monoclinic Rh4GaGeAs2 in Pm | r²SCAN+rVV10 | bulk modulus 179 GPa
rhombohedral CaScO2(01-12) surface in R-3m | DFT (r2SCAN) | vacuum work function 3.45 eV
tetragonal Ir2Be2Zn(001) surface in I4/mmm | DFT (r2SCAN) (remark: on (001), C next to Be, H to Be and Ir) | r2SCAN E_act for surface dissociation of CH4 (gas-phase initial state) 1.29 eV | ETS(CH4 dissociation, r²SCAN) 1.29 eV
triclinic La15Ni9O32 in P1 | r²SCAN+U | magnetic moment per atom 0.09 μB/atom
defect chalcopyrite CdAl2Se4 in I-4 | DFT (r2SCAN) | volume per atom 26.0 A^3/atom; vs expt.: volume 25.20 Å³/atom (diffraction)
tetragonal VSb2 (vanadium diantimonide) in I4/mcm | DFT (r2SCAN) | bulk modulus 71 GPa
orthorhombic LaNi2Ir3 in Amm2 | DFT (r2SCAN) | √⟨v_F²⟩ 2.94 10⁵ m/s | ωp,a 3.53 eV | ħω_p,b 3.91 eV | plasma energy along the c direction 3.67 eV
orthorhombic RbVN2 in Pbca | r²SCAN+rVV10 | bulk modulus 64 GPa
trigonal Ti3Ga2B4(0001) surface in P-3m1 | DFT (r2SCAN) | E_surf 0.66 J/m2
trigonal CsNb2Sb2 in P-3m1 | r²SCAN+rVV10 | surface energy weighted by Wulff facet area fractions 0.28 J/m2 | fractional area of the dominant set of symmetry-equivalent faces on the Wulff polyhedron 73 % | flatness of the Wulff polyhedron 5.36 | elongation of the Wulff polyhedron 1 | formation energy of a 5 nm nanoparticle -0.303 eV/atom
V5Pd51In8 in I4mm | DFT (r2SCAN) | volume per atom 15.4 A^3/atom
monoclinic Cu5Sc3In2O10 in C2/m | DFT (r2SCAN) | volume per atom 13.1 A^3/atom
rhombohedral La6Mg20In3 in R-3m | DFT (r2SCAN) | heat of formation -0.21 eV/atom
perovskite calcium hafnium oxide | PBE0 | magnetic moment per atom 0.00 μB/atom
orthorhombic SrHPO4 (strontium monohydrogen phosphate) in P2_12_12_1 | hybrid DFT (HSE06) | calculated smallest valence-to-conduction band separation at the same k-point 7.10 eV | ρ 3.43 g/cm^3 | energy relative to the most stable decomposition products 27 meV/atom; vs expt.: SrHPO4 (phase not stated): density 3.544 g/cm³ (288 K)
rhombohedral Cu3Zr8N12(0001) surface in R-3m | DFT (r2SCAN) | E_surf 0.90 J/m2
cubic ZnBe3Te4 in P-43m | DFT (r2SCAN) | donor level depth EC − ED (hydrogenic model) 57.1 meV | effective Bohr radius of a hydrogenic donor 14.3 Å | static permittivity εs in the screened Coulomb potential of a point charge 8.8
Ta2Te2O11 in C2/c | r²SCANh | heat of formation -1.93 eV/atom
orthorhombic Ti6PdZn in Pmna | r²SCAN+rVV10 | bulk modulus 132 GPa
hexagonal AlNbN2(20-23) surface in P6_3mc | DFT (r2SCAN) (remark: may be polar) | E_surf 2.17 J/m2
cubic RaZn7Sc16O32 in P-43m | r²SCANh | magnetic moment per atom 0.00 μB/atom
CoSiO3 in R-3 | r²SCAN+U | bulk modulus 223 GPa
trigonal La2Mn3O9 in P-3c1 | DFT (r2SCAN) | shear modulus of elasticity 110 GPa | modulus of elasticity in tension 278 GPa
Ni5Ta3O12 in P1, neutral O vacancy, O-rich | DFT (r2SCAN) | E_f 3.28 eV
monoclinic Ir2Al9 in P2_1/c | DFT (r2SCAN) | bulk modulus 124 GPa
hexagonal Mg2CuZn3(10-10) surface in P6_3/mmc | DFT (r2SCAN) | vacuum work function 4.13 eV
monoclinic Sr3La2Te2O12(100) surface in P2_1/c | DFT (r2SCAN) | ionisation energy 4.55 eV
monoclinic CoOsO4 in C2/m | hybrid DFT (HSE06) | heat of formation -1.05 eV/atom
Sr16Ca8NiTi23O72 in P4/mmm | hybrid DFT (HSE06) | calculated energy band gap 2.30 eV
tetragonal Na3TaSe4(001) surface in P-42_1c | r²SCAN+rVV10 | E_surf 0.33 J/m2
monoclinic Ba4Be3SiO6N2 in C2 | r²SCAN+rVV10 | heat of formation -2.57 eV/atom
monoclinic SiAsSe in P2_1/c | r²SCAN+rVV10 | shear modulus of elasticity 17 GPa | modulus of elasticity in tension 43 GPa